Computed values

## AlN in Fm-3m
PBE+D2 results
remark: without LO-TO splitting
maximum zone-center phonon frequency (no LO-TO splitting): 461 cm-1
measured: AlN (F-43m): highest zone-centre phonon = 646 cm⁻¹ (film, infrared spectroscopic ellipsometry)

## ordered CsSn0.5Ge0.5Cl3 in P4/mmm
LDA results
remark: without LO-TO splitting
maximum zone-center phonon frequency (no LO-TO splitting): 250 cm-1

## BiSbSe3 in Immm
PET-OMAD-S (machine-learned potential) results
remark: without LO-TO splitting
maximum zone-center phonon frequency (no LO-TO splitting): 171 cm-1

## Cd5HgS5Se in P3m1
Stillinger-Weber (force field) results
remark: without LO-TO splitting
maximum zone-center phonon frequency (no LO-TO splitting): 377 cm-1

## SnSSe, ultrathin sheet, fixed WSSe cell
MACE-MPA-0 (machine-learned potential) results
remark: without LO-TO splitting
maximum zone-center phonon frequency (no LO-TO splitting): 247 cm-1

## B2 CsCl, under biaxial strain of +1.5% in the (001) plane, other dimensions fixed
GGA-PBE results
remark: without LO-TO splitting
maximum zone-center phonon frequency (no LO-TO splitting): 66 cm-1
measured: CsCl (Pm-3m): highest zone-centre phonon = 101 cm⁻¹ (film, far-infrared transmission)

## PdNiCu2Sn4 in P-3m1
SevenNet-l3i5 (machine-learned potential) results
remark: without LO-TO splitting
maximum zone-center phonon frequency (no LO-TO splitting): 229 cm-1

## α-quartz SiO2 in P3_121, under biaxial strain of -1.5% in the (0001) plane
non-SCC DFTB (tight binding) results
remark: without LO-TO splitting
maximum zone-center phonon frequency (no LO-TO splitting): 1172 cm-1
measured: unstrained SiO2 (P3221): highest zone-centre phonon = 1157 cm⁻¹ (1.5 K, infrared reflectivity fit)

## ordered Ta0.5Nb0.5VO5 in Pm
PET-OMat-S+D3(BJ) (machine-learned potential) results
remark: without LO-TO splitting
maximum zone-center phonon frequency (no LO-TO splitting): 941 cm-1

## hexagonal close-packed Tl, under biaxial strain of -0.5% in the (0001) plane
GGA-PBE results
remark: doubtful: the k-mesh, or the interpolation on it, may be too coarse; without LO-TO splitting
maximum zone-center phonon frequency (no LO-TO splitting): 80 cm-1

## ordered SrZr0.5Ti0.5O3 in Fm-3m, fixed Ba2ZrTiO6 cell
GGA-PBEsol results
remark: without LO-TO splitting
maximum zone-center phonon frequency (no LO-TO splitting): 778 cm-1

## ordered Zr0.5Ti0.5O2 in I-4m2, +1.5% strain applied along the [001] axis
rigid-ion Morse (force field) results
remark: without LO-TO splitting
maximum zone-center phonon frequency (no LO-TO splitting): 942 cm-1
measured: unstrained Zr0.5Ti0.5O2 (zirconium titanate, Zr/Ti disordered, Pbcn): highest zone-centre phonon = 790 cm⁻¹ (powder, Raman spectroscopy)